| formula | space group | system | method | remark | result | measured |
|---|---|---|---|---|---|---|
| GdSeI | Pmmn | - | PBEsol ΔSCF, scaled to measurement | - | estimated lowest 4f→5d absorption energy of Ce³⁺ 3.06 eV | - |
| clinopyroxene ZnSiO$_{3}$ | - | (1 3 0) surface | r2SCAN+rVV10 | - | surface energy 1.20 J m-2 | - |
| Rb2CeTe3O12 | R-3m | (01-12) surface | the study of adsorption in HSE06 (starting from r2SCAN's structures) | - | OH adsorption energy (HSE06) 1.86 eV | - |
| YF$_{3}$ | P$\bar{3}$c1 | Ba on the Y site | r2SCAN, against HSE06's band edges | - | acceptor level above the VBM 2.09 eV; deepest defect level measured from the nearest band edge 2.09 eV | - |
| AgMg2InSe4 | Cm | interstitial Cu | the study of a defect (r2SCAN+rVV10, against HSE06's band edges) | - | ΔH$_{f}$ of the defect at E$_{F}$ = E$_{VBM}$ + E$_{g}$/2 in its most favorable growth limit 0.84 eV; interstitial E$_{f}$ at E$_{F}$ = E$_{g}$/2 (elemental chemical potential) 0.69 eV | - |
| TiCu3 | Pm-3m | - | r2SCAN+rVV10 | - | net magnetic moment μ 0.39 μ_B/atom | - |
| Na$_{3}$B$_{5}$O$_{8}$S | P2$_{1}$/c | interstitial H | the study of a defect (r2SCAN, against HSE06's band edges) | - | ΔH$_{f}$ of the defect at E$_{F}$ = E$_{VBM}$ + E$_{g}$/2 in its most favorable growth limit 1.39 eV | - |
| D019 Ni$_{3}$Zr | - | - | GGA-PBEsol | - | theoretical density 8.79 g/cm³; signed distance to the hull of all other phases (positive above) -32 meV per atom; electronic density of states at the Fermi level N(E$_{F}$) 0.35 per eV per atom | density = 8.3 g/cm³ |
| Sn$_{2}$Pd$_{2}$Mg | Pmmn | (0 1 0) surface | r²SCAN | - | work function 4.30 eV | - |
| RuScP | Pnma | (2 1 0) surface | RPBE | - | RPBE E$_{ads}$(N$_{2}$, molecular) -0.48 eV | - |
| SnBe$_{2}$SiAs$_{4}$ | I$\bar{4}$ | - | r2SCAN+rVV10 | - | atomic volume 20.4 Å³/atom | - |
| Pb$_{2}$Ca | I4$_{1}$/amd | - | r2SCAN+rVV10 | - | weighted surface energy γ̄ (Wulff shape) 0.62 J m-2; Wulff area fraction of the main facet family 23 %; equilibrium crystal shape (ECS) flatness 1.252; elongation of the Wulff polyhedron 1; sphericity of the equilibrium crystal shape 0.95; ΔE$_{f}$ (5 nm particle) -0.320 eV/atom | - |
| Pt$_{3}$NiO$_{6}$ | Cmmm | - | r2SCAN+U | - | atomic volume 11.2 Å³/atom | - |
| ZrMgO$_{3}$ | R3c | - | HSE06's gap, shifted by Allen-Heine-Cardona theory (r2SCAN) and a learned potential's expansion (of a structure that only it relaxed) | - | band gap energy E$_{g}$ at T = 300 K (phonons calculated with r2SCAN) 5.57 eV | - |
| Ag$_{2}$SeF$_{6}$ | P4$_{2}$/mnm | - | r2SCAN+rVV10 | - | computed bandgap 2.93 eV | - |
| NiAs-type TiSb | - | - | r²SCAN | - | theoretical density 6.39 g/cm³; signed distance to the hull of all other phases (positive above) -54 meV per atom; crystal binding energy relative to isolated atoms 4.18 eV/atom; electronic density of states at the Fermi level N(E$_{F}$) 0.77 per eV per atom | - |
| NbTiN$_{2}$ | P4/mmm | - | r2SCAN+rVV10 | - | net magnetic moment μ 0.00 μ_B/atom | - |
| Ti$_{6}$C | P$\bar{3}$1m | (11$\bar{2}$1) surface | r²SCAN | - | work function 3.94 eV | - |
| ordered MgSe$_{0.2}$S$_{0.8}$ | I4/mmm | - | r²SCAN | - | theoretical density 3.00 g/cm³; signed distance to the hull of all other phases (positive above) 13 meV per atom; crystal binding energy relative to isolated atoms 3.91 eV/atom | - |
| Ru$_{3}$MnTi$_{4}$ | P4/mmm | - | r²SCAN | the magnetic order is undecided | largest atomic magnetic moment 2.64 μB; magnetisation μ$_{0M}$ 0.11 T; absolute spin polarisation at the Fermi level 23 %; energy change from FM to the most stable non-FM ordering 0.0 meV per magnetic atom | - |
| Au$_{4}$YSi$_{2}$ | Cmmm | - | r²SCAN | - | bulk modulus 124 GPa | - |
| zinc-blende CdTe | F$\bar{4}$3m | - | r2SCANh | - | heat of formation -0.62 eV/atom | formation enthalpy = -22.1 kcal/mol (zincblende) |
| V5Ge | Cmmm | - | GGA-PBEsol | - | theoretical density 6.95 g/cm³; signed distance to the hull of all other phases (positive above) 60 meV per atom; electronic density of states at the Fermi level N(E$_{F}$) 0.85 per eV per atom | - |
| PtRuV$_{2}$ | I4/mmm | - | r²SCAN | - | heat of formation -0.43 eV/atom | - |